Xe (P63/mmc) was studied in rVV10, where its computed bandgap energy equals 5.73 eV. In experiments on Xe (solid, Fm-3m), the band gap is 9.3 eV (55 K).
Within MS0, In<sub>4</sub>Al<sub>3</sub>N<sub>2</sub>As<sub>5</sub> (R3m) is found to have a computed bandgap energy of 0.00 eV.
AlAsS<sub>2</sub> (P2/c) (under 3 GPa) was studied in GGA-PBEsol, where its computed bandgap energy equals 0.00 eV.
La<sub>2</sub>Ag<sub>3</sub>Al (Fmmm) was studied in HSE06, where its computed bandgap energy equals 0.00 eV.
magnesium tin nitride (Cm) was studied in GW (G0W0 from HSE06), where its computed bandgap energy equals 2.06 eV. In experiments on MgSnN2 (alloy, Fm-3m), the band gap is 2.3 eV.
Within r²SCAN, TaGa<sub>2</sub>O<sub>4</sub> (Imma) is found to have a computed bandgap energy of 0.00 eV.
Cs2NbI6 (Fm-3m) (-1.2% biaxial strain in the (110) plane) was studied in r²SCAN (remark: doubtful: a missing or small moment may come from starting with too little spin, or none), where its computed bandgap energy equals 0.00 eV.
Within GGA-PBEsol, In<sub>3</sub>B<sub>2</sub>N<sub>5</sub> (C2/m) is found to have a computed bandgap energy of 0.00 eV.